{"formula": "Nb4Co4Sn3Pb", "sg": "P-43m, #215", "case": "V_Co⁰, 24-site supercell", "xc": "PBE+rVV10L", "remark": "doubtful", "M_tot per cell [Bohr magnetons]": 0.383, "maximum site-projected spin moment [Bohr magnetons]": 0.060}
{"formula": "Na2TaNbO6", "sg": "P4mm, #99", "xc": "vdW-DF2", "remark": "doubtful", "average electron effective mass [m_0]": 0.44}
{"formula": "LuCu5", "sg": "F-43m", "case": "Zn substituting for Cu (6-fold site), 1 in 20", "xc": "r²SCAN", "electronic density of states near the Fermi level (within about 0.4 eV) [states/eV per atom]": 0.455}
{"formula": "TaNbW2Mo2", "sg": "Amm2, #38", "case": "(010) surface, thickness t = 4.5 Å", "xc": "SevenNet-0 (machine-learned potential)", "γ_surf [J/m2]": 2.56}
{"formula": "BiSb3Te6", "sg": "Cm, #8", "case": "V_Sb⁰ (site 3 of 3), pure-element reservoirs, 30-atom supercell", "xc": "PET-MAD-S 1.6 (machine-learned potential)", "remark": "doubtful: it includes the strain energy of another functional's geometry", "E_form [eV]": 0.83}
{"formula": "Hf3Si3N8", "sg": "R3, #146", "xc": "HSE06@PBE", "computed width of the largest electronic gap close to EF [eV]": 4.100, "computed HOMO-LUMO gap [eV]": 4.100}
{"formula": "rhombohedral Bi", "lab value": "volume 34.99 Å³/atom (4 K, diffraction)", "xc": "MACE-MPA-0 (machine-learned potential)", "average volume per atom [Å³ per atom]": 37.0}
{"formula": "GaAlO3", "sg": "R3m", "case": "sheet, 3 layers", "xc": "GGA-PBEsol", "remark": "doubtful", "work function Φ [eV]": 4.14}
{"formula": "InGaAl3As5", "sg": "Imm2, #44", "case": "(100) surface, thickness t = 4.1 Å", "xc": "GGA-PBEsol", "γ_surf [J/m2]": 0.60}
{"formula": "zinc-blende SiC", "case": "(110) surface, H-terminated 6.2 Å slab", "xc": "LDA", "ionisation energy [eV]": 5.33}
{"formula": "Fe", "sg": "I4/mmm, #139", "case": "Al_Fe, site fraction 1/32", "xc": "GGA-PBE", "near-EF spin polarization [%]": -0.87, "M_tot per cell [Bohr magnetons]": 2.462, "maximum site-projected spin moment [Bohr magnetons]": 1.700}
{"formula": "ScAl3O6", "sg": "Cm, #8", "case": "V_Al⁰ (site 2 of 3), 30-site supercell", "xc": "GGA-PBEsol", "average nearest-neighbor outward relaxation at the defect site [Å]": 0.144, "largest displacement magnitude among host-lattice atoms [Å]": 0.350}
{"formula": "AgAs2", "sg": "Pnnm, #58", "case": "(001) surface, thickness t = 6.8 Å", "xc": "GGA-PBE", "electronic density of states near the Fermi level (within about 0.2 eV) [states/eV per atom]": 0.308}
{"formula": "In2AlNAs2", "sg": "Imm2, #44", "xc": "GGA-PBE", "electronic density of states near the Fermi level (within about 0.2 eV) [states/eV per atom]": 0.088}
{"formula": "ordered Sc2Se1.5Te1.5", "sg": "P2/m, #10", "case": "ultrathin sheet, 2-layer", "xc": "PBE+D3(BJ)", "cleavage energy [J/m2]": 0.42}
{"formula": "IrAgTe4", "sg": "P21/c, #14", "case": "(010) surface, thickness t = 9.9 Å", "xc": "LDA", "work function Φ [eV]": 4.71}